According to DFT-r2SCAN, monoclinic double perovskite NiSr2TeO6 has a largest spin moment on one atom of 1.684 μB. At the DFT-PBEsol level, rhombohedral CuBaF2Cl2 (space group R-3m, no. 166) shows a largest spin moment on one atom of 0.465 μB. At the DFT-PBEsol level, Bi2RuAlO6 (space group Fm-3m) (at 2 GPa) (remark: doubtful) shows a largest spin moment on one atom of 0.399 μB. According to PBE+U, rhombohedral WNi3O6 (space group R3, no. 146) has a largest spin moment on one atom of 1.776 μB. According to DFT-PBEsol, cubic MnFCl (space group F-43m, no. 216) (remark: not the ground state) has a largest spin moment on one atom of 4.582 μB. At the DFT-r2SCAN level, a sheet of HfMoS4 (remark: doubtful) shows a largest spin moment on one atom of 1.522 μB. At the optB88-vdW level, rhombohedral FeGaO3 (space group R32, no. 155) ((11-20)-plane biaxial strain: +1.2%) (remark: not the ground state) shows a largest spin moment on one atom of 4.067 μB. In the lab, unstrained FeGaO3 (Pna21) shows an ordered moment of 3.9 μB (for Fe, Fe1 site). At the DFT-HSE06 level, Rb4VS4 (space group P-43m) (remark: doubtful: the run may have ended in a false, metastable or unconverged electronic or spin state) shows a largest spin moment on one atom of 1.208 μB.